Simulation summary

Formula; Space group; Case; Functional; Remark; Maximum zone-center phonon frequency (no LO-TO splitting) [cm⁻¹]; measured
CaBe3O4; P-62c; -; PBE; without LO-TO splitting; 1014; -
β-InSe; -; (0001) biaxial strain, ε = +1.6%; r2SCAN+D4; without LO-TO splitting; 221; unstrained InSe (P63/mmc): highest zone-centre phonon 227 cm⁻¹ (micro-Raman at room temperature)
CsF₆KMn; F-43m, #216; -; MACE-MPA-0 (machine-learned potential); without LO-TO splitting; 554; -
hcp Y; -; (0001) biaxial strain, ε = +2.4%; PBE; without LO-TO splitting; 157; -
Co₃Cu₃FeNb; P-4m2, #115; -; MACE-MPA-0 (machine-learned potential); without LO-TO splitting; 238; -
Mo₂TaTi; Fm-3m, #225; -; MACE-MPA-0 (machine-learned potential); without LO-TO splitting; 220; -
ZrW2; Fd-3m; -; MACE-MPA-0 (machine-learned potential); without LO-TO splitting; 188; -
ordered Sn₀.₁Si₀.₄Ge₀.₅; I-4, #82; -; PET-OMat-S (machine-learned potential); without LO-TO splitting; 387; -
BeP₂Sc₂Te; P-6m2, #187; -; PET-OMat-S (machine-learned potential); without LO-TO splitting; 893; -
NiAs-type MnSe; P6₃/mmc, #194; (0001) biaxial strain, ε = +3%; PBE; without LO-TO splitting; 187; -
tetradymite-type Sb₂SeTe₂; -; -; PET-OMat-S+D3(BJ) (machine-learned potential); without LO-TO splitting; 180; highest zone-centre phonon 168 cm⁻¹ (rhombohedral tetradymite-type, 300 K, polarised micro-Raman)
HfGeO4; I-4m2; -; LDA; without LO-TO splitting; 761; -
GeO₄Te; Cmmm, #65; -; MACE-MPA-0+D3(BJ) (machine-learned potential); without LO-TO splitting; 634; -
S₂V; P-3m1, #164; +3.6% biaxial strain in (0001), no Poisson relaxation; LDA; without LO-TO splitting; 411; unstrained S2V (P-3m1): highest zone-centre phonon 390 cm⁻¹ (powder, 5 K, far-infrared absorption in a CsI pellet)
CaCu2P2; I4/mmm; -; PET-OMat-S (machine-learned potential); without LO-TO splitting; 381; -
ordered Mg₀.₅Hg₀.₅I₂; P-4m2, #115; (001) biaxial strain, ε = -1.5%; CHGNet 0.3.0+D3(BJ) (machine-learned potential); without LO-TO splitting; 264; -
Pb₃S₂Se; P-3m1, #164; -; PBE; without LO-TO splitting; 220; -
NaOTl; P6₃mc, #186; (0001) biaxial strain, ε = +0.5%; PET-OMat-S (machine-learned potential); without LO-TO splitting; 393; -
CoNi₂Si₈Ti; Cmmm, #65; -; PET-OMat-S (machine-learned potential); without LO-TO splitting; 399; -
C₃Ge₃Pb₂; P3m1, #156; -; PET-OMat-S (machine-learned potential); without LO-TO splitting; 813; -
Be2Cd2Se3Te; P3m1; -; PBEsol; without LO-TO splitting; 531; -
chalcopyrite MgSiN2; I-42d; -2.4% biaxial strain in the (001) plane; PBEsol; without LO-TO splitting; 875; unstrained MgSiN2 (wurtzite-derived orthorhombic, Pna21): highest zone-centre phonon 1026 cm⁻¹ (powder, Raman)
Ga4PN3; P-43m; -; PBE; without LO-TO splitting; 531; -
Sc3BPb; Pm-3m; -; PBEsol; without LO-TO splitting; 479; -
CuPt-ordered GaP₀.₅As₀.₅; -; -; GFN1-xTB (tight binding); without LO-TO splitting; 303; -
ordered InTe₀.₁₂₅S₀.₁₂₅Se₀.₇₅; R3m, #160; -3% biaxial strain in (0001), no Poisson relaxation; PBE+D3(BJ); without LO-TO splitting; 278; -
IrO₄Ta; Cmmm, #65; -; CHGNet 0.3.0 (machine-learned potential); without LO-TO splitting; 612; -
Al2AsSb; P-4m2; on the lattice of Ga2AsSb; PBEsol; without LO-TO splitting; 358; -
AsNbSr₂Te₆; P-3m1, #164; -; MACE-MPA-0 (machine-learned potential); without LO-TO splitting; 151; -
CLYC (Cl₆Cs₂LiY); -; ε_[001] = -0.8%, uniaxial; PBE; without LO-TO splitting; 267; -
zinc-blende SiGe; F-43m; -0.5% biaxial strain in the (001) plane; PBEsol; without LO-TO splitting; 410; Si0.5Ge0.5 (diamond-type random alloy, Fd-3m): highest zone-centre phonon 490 cm⁻¹ (film, 300 K, Raman scattering)
InSScTe₂; -; atomically thin sheet, in-plane ε_xx = ε_yy = +2%; LDA; without LO-TO splitting; 264; -